Calculated properties

We ran hybrid DFT (HSE06) on a film, in (110) orientation, of Ir$_4$Co$_5$ (thickness ≈ 11 Å, indexed as {100} in the underlying cubic cell) (remark: doubtful) and found that its vacuum work function is 4.57 eV. We ran DFT (r2SCAN) on MnFeCo$_4$Ni$_8$ (Cm) and found that its density is 8.905 g/cc, its avg. NN distance r$_{NN}$ is 2.470 Å, its unit cell dimension a is 28.54 Å, its b is 2.483 Å, its c is 4.301 Å and its β (conventional cell) is 92.83 deg. When BaMgO2 (Pnma) is calculated with MACE-MPA-0 (machine-learned potential), the heat of formation is -2.65 eV per atom. When MoCo$_2$Al (Fm-3m) is calculated with hybrid DFT (HSE06), the density of states N(E) averaged over approximately E$_F$ ± 0.4 eV is 0.336 states/eV per atom, the spin polarization near E$_F$ is 91.42 % and the largest on-site spin moment is 1.513 μB. We ran r²SCAN+D3(BJ)-ATM on ZrIr$_2$In(100) surface (I4/mmm) (thickness t = 4.3 Å) (remark: doubtful) and found that its density of states N(E) averaged over approximately E$_F$ ± 0.2 eV is 0.648 states/eV per atom. When AuAgIn(110) surface (I4mm) (thickness t = 11.2 Å) is calculated with DFT (LDA) (remark: doubtful: it includes the strain energy of another functional's geometry), the E$_{surf}$ is 1.02 J m⁻². We ran PET-OMAD-S (machine-learned potential) on TiNb$_2$Mo (Fm-3m) and found that its longitudinal wave speed c$_L$ in a polycrystal is 4.931 km s⁻¹, its isotropic aggregate V$_S$ is 1.972 km s⁻¹ and its elastic Debye temperature θ$_D$ is 261.6 K. Measurements on TiNb2Mo (alloy, Im-3m) find a Debye temperature of 322 K (calorimetric, T^3 term of low-temperature heat capacity). When Mn$_2$IrPtSn$_2$ (P-4m2) is calculated with hybrid DFT (HSE06), the V/N is 20.1 Å³/atom. We ran HSEsol on a (001) slab of plutonium antimonide (PuSb) (Fm-3m) (thickness t = 9.2 Å) and found that its total magnetic moment per atom is 2.50 μB per atom. We ran r²SCAN+SOC on a neutral B vacancy in Ca3Pt6PdB2 (C2/m) (36-atom cell) and found that its density of states N(E) averaged over approximately E$_F$ ± 0.4 eV is 0.350 states/eV per atom. We ran DFT (r2SCAN) on the neutral point defect $\mathrm{Ta_{V}}$ in TaVW$_4$ (P4/mmm) (calculated in a cell of 24 atoms) and found that its average outward breathing displacement of the defect's nearest neighbours is 0.032 Å and its largest displacement magnitude among host-lattice atoms is 0.033 Å. We ran DFT (LDA) on the neutral point defect $\mathrm{Cu_{i}}$ in VSn$_3$S$_6$Se$_2$ (Cm) (24-atom supercell, referenced to the pure elements) (remark: doubtful: it includes the strain energy of another functional's geometry) and found that its formation energy E$_f$ is -0.79 eV. We ran v2-sregTM on VMo(110) surface (Fd-3m) (thickness t = 8.6 Å) and found that its vacuum work function is 4.73 eV. We ran DFT (r2SCAN) on Sc3Zn7Ga2 (C2/m) and found that its density of states N(E) averaged over approximately E$_F$ ± 0.4 eV is 0.571 states/eV per atom. We ran PET-OMAD-S (machine-learned potential) on TlHClBr (Cm) and found that its minimum optical phonon frequency ω$_{min}$ at the Γ point (imaginary modes negative) is 60.69 cm⁻¹. We ran hybrid DFT (HSE06) on Ni_Cu in Cu4ScLa (Cmmm, no. 65) (1 in 16) and found that its density of states N(E) averaged over approximately E$_F$ ± 0.4 eV is 0.544 states/eV per atom. When Ta3V3Co10 (Imm2) is calculated with HISS, the density of states N(E) averaged over approximately E$_F$ ± 0.4 eV is 0.305 states/eV per atom. We ran HSE06+D3(BJ) on As substituting for Se (next to 3 Pt) in Sn4PtS8Se2 (P3m1) (1 in 6) and found that its calculated widest DOS gap near the Fermi level E$_F$ is 0.352 eV and its calculated HOMO-LUMO gap is 0.000 eV. We ran hybrid DFT (HSE06) on CoAuCu$_4$Sn$_6$(10-10) surface (P-3m1) (thickness t = 3.5 Å) and found that its total magnetic moment per atom is 0.09 μB per atom. We ran HSE06+D3 on a sheet of CaZnAsCl (R-3m) (1 layer) and found that its cleavage energy is 0.17 J m⁻². We ran TASK on the (100) surface of PbB2Se4 (I422) (11.1 Å film) and found that its electron affinity is 3.24 eV. We ran MACE-MPA-0 (machine-learned potential) on the point defect $\mathrm{Zn_{In}}$ in La$_6$In$_2$C (Fm-3m) (1/8 substitution) and found that its substitutional energy is 1.06 eV. We ran SOGGA on the point defect $\mathrm{Sb_{Ge}}$ in YGe (Pnma) (1/16 substitution) and found that its density of states N(E) averaged over approximately E$_F$ ± 0.4 eV is 0.492 states/eV per atom. When CaPd$_4$Ga$_2$Al(10-10) surface (R-3m) (thickness t = 5.0 Å) is calculated with PET-MAD-S 1.6 (machine-learned potential), the E$_{surf}$ is 1.16 J m⁻². We ran hybrid DFT (HSE06) on the point defect $\mathrm{Pb_{Ba}}$ (site 2 of 3) in Ba$_5$Hf$_4$S$_{13}$ (I4/mmm) (1/10 substitution) and found that its substitutional energy is 4.62 eV. We ran SevenNet-0 (machine-learned potential) on TiIn$_7$As$_5$Sb$_3$ (Cm) (near pair) (remark: doubtful: the cells may differ in a second way, such as a distortion that only some of them made, so their differences needn't come from the stated change) and found that its pair interaction energy (negative = attractive) is -0.191 eV. We ran HISS on the (010) surface of Sc6Au5Ga (Cmmm) (7.1 Å film) (remark: doubtful: it includes the strain energy of another functional's geometry) and found that its E$_{surf}$ is 1.27 J m⁻². When diiron silicide (Fe$_2$Si) (P-3m1) is calculated with DFT (LDA), the density of states N(E) averaged over approximately E$_F$ ± 0.4 eV is 0.814 states/eV per atom, the spin polarization near E$_F$ is 6.05 % and the largest on-site spin moment is 2.432 μB. We ran DFT (r2SCAN) on ZrCoPt$_2$ (P4/mmm) and found that its unit cell dimension a is 3.924 Å and its c is 3.971 Å. We ran MACE-MPA-0 (machine-learned potential) on Sr$_2$RhAgN (P4/mmm) and found that its incompressibility is 49 GPa. We ran MS1 on VSiSb (P4/nmm) and found that its density of states N(E) averaged over approximately E$_F$ ± 0.4 eV is 0.234 states/eV per atom. We ran hybrid DFT (HSE06) on RbNa$_2$TaSe$_4$(100) surface (I-42m) (thickness t = 15.1 Å) and found that its electron affinity is 3.51 eV.